DFT results

Mn$_{3}$B$_{4}$ [Immm], (010) plane strained biaxially by +2% | DFT-PBEsol | lattice parameter a: 2.976 Å | unit-cell edge length b: 2.902 Å | c-axis lattice parameter: 12.88 Å | crystallographic density D$_{x}$: 6.212 g/cc | mean distance to the closest neighbouring atom: 1.926 Å | shortest B–X distance (X in the first shell): 1.727 Å; vs expt.: Mn3B4 (Immm): a = 2.96, b = 3.032, c = 12.86 Å (diffraction, on the paper's own axes); unstrained Mn3B4 (Immm): density = 6.12 g/cm³
Rh$_{2}$TaMg [P4/mmm] | optPBE-vdW | electronic DOS in a window of about ±0.2 eV centered on the Fermi energy: 0.888 states/eV per atom | average Fermi velocity: 3.200 10⁵ m/s